Computed values

We ran r2SCAN+D4 on rhombohedral CuHFCl (No. 160) (-1% equibiaxial strain in (0001)) (remark: doubtful) and found that its direction-averaged hole mass mh (harmonic mean) is 0.976 m_0.

When orthorhombic platinum silicide (-3.6% equibiaxial strain in (001)) is calculated with r²SCAN, the volume per atom is 14.5 A^3/atom. In experiments on unstrained PtSi (Pnma), the volume is 14.95 Å³/atom (diffraction).

We ran HSE on La2YScO6 (Amm2) (at 15 GPa) and found that its calculated VBM–CBM gap is 4.90 eV.

When hexagonal Ta2NbP3 (tantalum niobium phosphide) (No. 187) is calculated with DFT-LDA, the DOS within ~0.2 eV of EF is 0.179 states/eV per atom.

When Suzuki phase Na6MnCl8 (+3% axial strain along [110] at fixed cross-section) is calculated with GGA-PBEsol, the net magnetization is 0.33 μB per atom.

When alpha-lithium gallate is calculated with GGA-PBEsol, the E_form is -2.11 eV/atom.

We ran CHGNet 0.3.0 (machine-learned potential) on tetragonal barium iron niobate (Ba2FeNbO6) (No. 123) and found that its volume per atom is 14.0 A^3/atom.

We ran r2SCAN+SOC on cubic Li-Ir-In compound Li2IrIn (No. 216) (at a pressure of 5 GPa) and found that its DOS within ~0.2 eV of EF is 0.308 states/eV per atom and its ⟨vF⟩ is 7.733 10⁵ m/s.

We ran AM05 on tetragonal PTO (No. 99) and found that its calculated VBM–CBM gap is 1.70 eV.

When Ba3HfZr2O9 (Cmmm) (+0.5% biaxial strain in the (001) plane) is calculated with GGA-PBE, the E_strain is 0.660 meV atom⁻¹ and the average in-plane stress (tensile positive) is 1.624 GPa.

When trigonal Sn2SiGe3 (No. 156) (-0.75% equibiaxial strain in (0001)) is calculated with PET-OMAD-S (machine-learned potential), the E_strain is 1.149 meV atom⁻¹ and the average in-plane stress (tensile positive) is -0.942 GPa.

When monoclinic InGaO3 (No. 12) (+1.6% equibiaxial strain in (001), other strain components zero) is calculated with PET-OMAD-S (machine-learned potential), the E_strain is 6.407 meV atom⁻¹ and the average in-plane stress (tensile positive) is 4.926 GPa.

When Nb2Al2CN3 (Cmmm) (on the lattice of Nb2V2CN3) is calculated with r²SCAN, the DOS within ~0.2 eV of EF is 0.254 states/eV per atom.

We ran GGA-PBE on rhombohedral ZrTaCSi (No. 160) and found that its E_form is -0.56 eV/atom.

We ran GGA-PBE on rhombohedral HfZrCSe (No. 160) (-2.4% equibiaxial strain in (0001)) (remark: doubtful) and found that its ⟨vF⟩ is 5.188 10⁵ m/s.

We ran MACE-MPA-0 (machine-learned potential) on orthorhombic InAuO (indium gold oxide) (No. 67) (-2.25% equibiaxial strain in (001), other strain components zero) and found that its E_strain is 6.414 meV atom⁻¹ and its average in-plane stress (tensile positive) is -2.253 GPa.

When hexagonal Zn-Y-Ag compound ZnY6Ag (No. 187) (at the lattice parameters of MgY6Ag) is calculated with RPBE, the DOS within ~0.2 eV of EF is 1.341 states/eV per atom.

We ran r²SCAN on tetragonal La2Mn2O3Se2 (No. 139) and found that its volume per atom is 18.0 A^3/atom.

We ran DFT-LDA on rock-salt niobium monocarbide (No. 225) and found that its DOS within ~0.2 eV of EF is 0.352 states/eV per atom and its ⟨vF⟩ is 8.319 10⁵ m/s.

We ran GGA-PBEsol on trigonal TiCrMo2N4 (titanium chromium molybdenum nitride) (No. 156) (at a pressure of 2.5 GPa) and found that its volume per atom is 9.2 A^3/atom.

We ran GGA-PBEsol on hexagonal Mg5Co9As7 (magnesium cobalt arsenide) (No. 174) (at the lattice parameters of Mg5Co9P7) and found that its avg. NN distance rNN is 2.301 Å and its average of the 9 shortest interatomic distances from the As site is 2.421 Å.

We ran HSE06@PBE on tetragonal Sr2ZrSnO6 (strontium zirconium tin oxide) (No. 87) and found that its calculated lowest direct band-gap energy E_dir is 6.044 eV.

When Pd6Ge2Si (P-6) (-3.6% biaxial strain in the (0001) plane) is calculated with r²SCAN, the lattice parameter a is 6.368 Å, the c lattice constant is 3.748 Å, the crystal density is 10.24 g/cm^3, the avg. NN distance rNN is 2.455 Å, the shortest Si–X distance (X in the first shell) is 2.377 Å and the longest Si–neighbour distance in the first coordination sphere is 2.601 Å.

When rhombohedral ScAlN2 (scandium aluminum nitride) (No. 160) (+1.5% equibiaxial strain in (10-10)) is calculated with PET-OMat-S (machine-learned potential), the E_strain is 5.405 meV atom⁻¹ and the average in-plane stress (tensile positive) is 4.452 GPa.